crystal & symmetry & case & functional & remark & average volume per atom [Å³/atom] & experimental value \\
\hline
KAgN₂O₄ & No. 8 & - & PBE+D3(BJ) & - & 16.4 & - \\
CrVN₂Cl₂ & No. 187 & - & rev-vdW-DF2 & not the ground state & 15.6 & - \\
ZrTaWSi6 & P2 & - & r²SCAN & - & 14.7 & - \\
Ti2CN & Cm & - & GGA-PBEsol & - & 9.6 & - \\
K₂TeOF₄ & No. 63 & at 1.5 GPa & GGA-PBEsol & - & 16.7 & K2TeOF4 (Cmcm) at ambient pressure: volume = 17.95 Å³/atom (diffraction) \\
B2 RuGa & No. 221 & - & RPBE & - & 14.3 & volume = 13.64 Å³/atom (diffraction) \\
Mg₂AgSn₂ & No. 141 & - & GGA-PBEsol & - & 23.1 & - \\
In₃AlP₄ & No. 24 & - & PET-OMat-S (machine-learned potential) & - & 24.8 & - \\
WMo₇N₈ & No. 156 & - & r²SCAN & - & 10.1 & - \\
wurtzite BeS & - & - & SevenNet-0 (machine-learned potential) & - & 14.5 & - \\
ZnV₂O₆ & No. 5 & at 15 GPa & PET-MAD-S 1.6+D3(BJ) (machine-learned potential) & - & 9.7 & ZnV2O6 (C2) at ambient pressure: volume = 11.07 Å³/atom (diffraction) \\
L12 ScPt₃ & No. 221 & - & GGA-PBEsol & - & 15.4 & volume = 15.50 Å³/atom (diffraction) \\
HfSiC₂ & No. 156 & +2% uniaxial strain along [0001] & r²SCAN & - & 13.2 & - \\
Hf₃ZrNb₂N₆ & No. 156 & -3% biaxial strain in the (0001) plane & GGA-PBE & - & 11.1 & - \\
fergusonite YNbO4 & C2/c & +1.5% uniaxial strain along [001] & SevenNet-0 (machine-learned potential) & - & 12.9 & unstrained YNbO4 (C2/c): volume = 12.36 Å³/atom (diffraction) \\
Mo2S2SeTe & P3m1 & - & r2SCAN+rVV10 & - & 20.4 & - \\